Within vdW-DF2, TlKH2Br4 (space group I422, no. 97) (on the lattice of KTlH2Cl4) is found to have a calculated smallest direct gap of 3.650 eV.
Mg2AgInSe4 (space group I-42m) (+0.75% biaxial strain in the (100) plane) was studied in DD-r²SCANH, where its calculated smallest direct gap equals 2.644 eV.
Within optB88-vdW, TaTi3C2 (space group P-3m1) (remark: doubtful: it includes the strain energy of another functional's geometry) is found to have an energy of formation of -0.7 eV/atom.
When LiO (P63/mmc) at ambient pressure is measured, the volume is 8.37 Å³/atom (diffraction). Within DFT-PBEsol, LiO (space group P-6m2, no. 187) (at 4 GPa) is found to have a volume of 8 Å³/atom.